DFT results

Compound & Symmetry & Case & Functional & Remark & Result & measured \\
\hline
tetragonal potassium strontium tin telluride (K$_2$SrSnTe$_4$) & I$\bar{4}$2m & uniaxial strain ε = -1.5% along [100] & r²SCAN & - & cell parameter along the c axis 8.097 Å; density 4.486 g cm⁻³; average nearest-neighbour interatomic distance 3.032 Å; shortest K–X distance (X in the first shell) 3.501 Å; largest K–ligand distance in the first coordination shell 4.298 Å; average transverse strain 0.231 % & - \\
InAl3P2Sb2 & Cm & - & r²SCAN+SOC & - & theoretical bandgap 1.24 eV & - \\
Mo2SiGe & Cmmm & - & GGA-PBEsol & - & lowest optical phonon frequency at Γ (imaginary shown as negative) -146.4 cm^-1 & - \\
trigonal aluminum indium arsenide (Al$_5$InAs$_6$) & P$\bar{3}$1m & - & GGA-PBEsol & - & cell volume per atom 18.9 Å³/atom & - \\
orthorhombic Al$_3$P$_2$As & Imm2 & - & GGA-PBEsol & - & lattice parameter along the a axis 3.918 Å; b 11.74 Å; cell parameter along the c axis 5.533 Å; density 2.842 g cm⁻³; average nearest-neighbour interatomic distance 2.380 Å & - \\
orthorhombic Ba$_4$SeTe$_3$ & Cmmm & (001) biaxial strain, ε = +1.6% & GGA-PBEsol & - & lowest optical phonon frequency at Γ (imaginary shown as negative) 42.57 cm^-1; ⟨ε$_∞$⟩ 6.027; n$_{avg}$ (long-wavelength limit, mean over directions) 2.455 & - \\
rhombohedral aluminum tungsten oxide (Al$_6$WO$_{12}$) & R$\bar{3}$ & - & HSE06+BSE & - & ground-state direct-exciton binding energy 1.409 eV; optical gap (lowest bright exciton) 4.000 eV; RI at 589 nm (incl. excitons) 2.123 & - \\
monoclinic Rb$_4$HIBr$_2$ & P2/m & - & HSE & - & bulk modulus B$_0$ 11 GPa & - \\
monoclinic strontium platinum phosphide (SrPtP$_2$) & P2/m & - & RPA@r²SCAN & doubtful: it includes the strain energy of another functional's geometry & formation energy per atom -0.94 eV/atom & - \\
NaBaBi & P4/nmm & - & vdW-DF3-opt2 & - & formation energy per atom -0.81 eV/atom & - \\
monoclinic Cu$_2$HgSnS$_2$Se$_2$ & C2 & - & HSE & - & formation energy per atom -0.40 eV/atom & - \\
rhombohedral scandium zinc aluminum oxide (ScZnAlO$_4$) & R3m & uniaxial strain ε = +1.2% along [0001] & HSE & - & theoretical bandgap 4.99 eV & - \\
orthorhombic Hf$_2$Zr$_4$TiVN$_4$ & Imm2 & - & GGA-PBEsol & - & cell volume per atom 14.4 Å³/atom & - \\
trigonal ZrMoCN & P31m & - & LDA & - & theoretical bandgap 0.00 eV & - \\
orthorhombic sodium platinum selenide (Na$_2$PtSe$_2$) & Cmc2$_1$ & uniaxial strain ε = -1.2% along [010] & r²SCAN & without LO-TO splitting & highest Γ-point phonon frequency 227 cm^-1 & - \\
tetragonal W-Pt-In compound WPt$_3$In$_2$ & P4/mmm & fixed WNi$_3$In$_2$ cell & LAK & - & density of states N(E) averaged over approximately E$_F$ ± 0.2 eV 0.470 states/eV per atom & - \\
rhombohedral Cd$_3$Hg$_2$STe$_4$ & R3m & - & r²SCAN & - & formation energy per atom -0.43 eV/atom & - \\
monoclinic silver indium fluoride (Ag$_5$InF$_8$) & C2/m & - & AK13 & - & theoretical lowest direct bandgap 2.025 eV & - \\
rhombohedral sodium lithium molybdenum fluoride (NaLi$_2$MoF$_6$) & R$\bar{3}$ & - & GGA-PBEsol & - & formation energy per atom -2.61 eV/atom & - \\
trigonal CdZn$_5$S$_4$Te$_2$ & P3m1 & - & r²SCAN & - & hole conductivity effective mass (directional harmonic mean) 0.322 m_0 & - \\
rhombohedral manganese hafnium bromide (MnHfBr$_6$) & R$\bar{3}$ & - & GGA-PBEsol & - & elastic stiffness constant C$_{33}$ 57.12 GPa; elastic stiffness constant C$_{44}$ 20.72 GPa; ν (Hill average) 0.198; speed of sound (longitudinal, polycrystalline) 2.951 km s⁻¹; isotropic aggregate V$_S$ 1.810 km s⁻¹; Debye characteristic temperature from elastic data 196.9 K & - \\
V3Mn6ZnCd2 & Cmmm & - & PBEsol+DMFT & - & largest lasting magnetic moment of any d shell in the paramagnetic regime 2.816 μ_B; instantaneous d-shell moment (maximum over sites) 3.209 μ_B & - \\
InTe & Cm & - & r²SCAN+D3(BJ) & - & cell volume per atom 35.9 Å³/atom & InTe (Fm-3m): volume = 29.22 Å³/atom (diffraction) \\
orthorhombic Ni-Cu-Al compound Ni$_2$CuAl$_3$ & Cmmm & at 5 GPa & HSE & - & cell volume per atom 11.8 Å³/atom & - \\
trigonal francium rubidium silver telluride (FrRbAg$_2$Te$_2$) & P$\bar{3}$m1 & at 3 GPa & HSE & - & theoretical bandgap 1.46 eV & - \\
monoclinic aluminum niobate (AlNbO$_4$) & P2/c & - & SevenNet-l3i5+D3(BJ) (machine-learned potential) & - & Debye characteristic temperature from elastic data 599.8 K & - \\
trigonal calcium cobalt oxide (CaCo$_2$O$_6$) & P$\bar{3}$1m & uniaxial strain ε = +2.25% along [11$\bar{2}$0] & HSE12s & doubtful & theoretical bandgap 1.79 eV & - \\
orthorhombic scandium indium aluminum nitride (Sc$_2$InAlN$_4$) & Cmmm & - & LDA & - & bulk modulus B$_0$ 219 GPa & - \\
tetragonal copper gallium telluride (CuGaTe$_2$) & P$\bar{4}$m2 & - & GW (G₀W₀@r²SCAN) & doubtful & theoretical bandgap 0.45 eV & CuGaTe2 (I-42d): band gap = 1.24 eV (300 K, p-type) \\
rhombohedral Ti$_2$SiO & R3m & - & HSE & - & theoretical bandgap 0.00 eV & - \\
AuCu3-type YTl$_3$ & - & - & optB88-vdW & - & density of states N(E) averaged over approximately E$_F$ ± 0.2 eV 0.552 states/eV per atom; Fermi velocity averaged over the Fermi surface 6.438 10⁵ m/s & - \\
orthorhombic PbCd$_3$SSe$_3$ & Pmm2 & - & GGA-PBEsol & - & cell volume per atom 29.5 Å³/atom & - \\